HSEsol run on BaZn2Si in R3m finished: volume per atom = 23.5 Å3/atom
r²SCAN+D3(BJ) run on Zn2Al2S2Se3 in P-3m1 finished: volume per atom = 20.9 Å3/atom
MS0 run on LiBSe2 in I-42d, -1% strain applied along the [001] axis finished: volume per atom = 17.6 Å3/atom
PET-MAD-S 1.6 (machine-learned potential) run on KAlSiO4 in I-4 finished: volume per atom = 15.3 Å3/atom; vs experimental value: KAlSiO4 (P63): volume 14.35 Å³/atom (diffraction)
r2SCAN run on YZn2Ga6 in P6/mmm finished: volume per atom = 18.4 Å3/atom
HSE06 run on SrMg2Au2Al2 in R-3m finished: volume per atom = 22.6 Å3/atom
AM05 run on AlBiO3 in C2/m finished: volume per atom = 12.2 Å3/atom
PBEsol run on Hf5Te4 in I4/m, biaxial ε∥ = +1%, (001) plane finished: volume per atom = 23.6 Å3/atom
PBEsol run on IrAg2Cu2Al5 in Cm finished: volume per atom = 15.3 Å3/atom
HSE06 run on In2Al4P5Sb in P3m1 finished: volume per atom = 23.5 Å3/atom
PBEsol run on B2Al4N5As in P3m1 finished: volume per atom = 10.6 Å3/atom
SOGGA11 run on Cu4NiAl5 in P4/mmm finished: volume per atom = 13.7 Å3/atom
HSE06 run on DyRu2BP in Cmcm finished: volume per atom = 14.7 Å3/atom
HSE06 run on Ba3Hf2S7 in I4/mmm finished: volume per atom = 26.2 Å3/atom
PBEsol run on LiTaOsSn in F-43m finished: volume per atom = 15.6 Å3/atom
r2SCAN run on NiCo3Si8 in Cmmm finished: volume per atom = 12.6 Å3/atom